LAK run on TiSiN2O (space group Cc) finished: calculated E_gap = 3.02 eV
GW (G₀W₀@PBEsol) run on wurtzite gallium phosphide (space group P63mc) finished: calculated E_gap = 2.00 eV; vs lab value: GaP (P63mc): band gap 2.19 eV (nanostructure, film, 10 K, photoluminescence excitation)
rSCAN run on PtVSi (space group P63/mmc), -1.5% biaxial strain in the (0001) plane finished: calculated E_gap = 0.00 eV
AM05 run on Si3As4 (space group I-43d) finished: calculated E_gap = 0.00 eV
HSE06@PBE run on Li2AgF3 (space group P63/mcm) finished: calculated E_gap = 3.25 eV
HSE06 run on Al2CS (space group P3m1), -2.4% biaxial strain parallel to (11-20) finished: calculated E_gap = 2.31 eV
PBE run on YLuSc2In2N6 (space group C2), P = 2 GPa finished: calculated E_gap = 1.23 eV
HSE06@PBE run on PbCdSSe (space group P3m1), same cell size and shape as PbZnSSe finished: calculated E_gap = 0.50 eV
PBE run on CdHgTe2 (space group P3m1), +1% uniaxial strain parallel to [11-20] finished: calculated E_gap = 0.00 eV
r2SCAN+rVV10 run on GaHfAs2F (space group P-6m2) finished: calculated E_gap = 0.00 eV
LAK run on Pb2SnTiO6 (space group R3m) finished: calculated E_gap = 3.14 eV
HSE06@PBE run on InGaAl2O6 (space group R3) finished: calculated E_gap = 4.93 eV